Computed values

* In7V8WO28 (C2): r²SCAN volume 13.2 Å³/atom
* Y3Ga (Pm-3m): r²SCAN volume 26.8 Å³/atom
* BaHg2Bi (Fm-3m): r2SCAN+rVV10 volume 30.4 Å³/atom
* tetragonal Cu₄HfTe₄ (I4̄2m): r²SCAN volume 24.6 Å³/atom
* orthorhombic diuranium pentoxide (U₂O₅) (Pbam): r²SCAN volume 15.9 Å³/atom [observed: U2O5 (Pnma): volume = 16.04 Å³/atom (diffraction)]
* monoclinic CoTh₃Te₂ (C2/m): r²SCAN volume 29.9 Å³/atom
* rhombohedral YZrCo₆ (R3m): r²SCAN volume 13.9 Å³/atom
* cubic Hg₇Cd₂₄ZnSe₃₂ (P4̄3m): r2SCAN+rVV10 volume 28.3 Å³/atom
* monoclinic Cu₃In₂GaSe₆ (C2): HSE06 volume 23.9 Å³/atom
* tetragonal Sn₂GeO₆ (P4₂/mnm): r²SCAN volume 11.1 Å³/atom
* trigonal CsNb₆S₈ (P3̄): r²SCAN volume 18.9 Å³/atom
* tetragonal Ti₇SnV₁₆O₃₂ (I4̄2m): r2SCAN+U volume 11.2 Å³/atom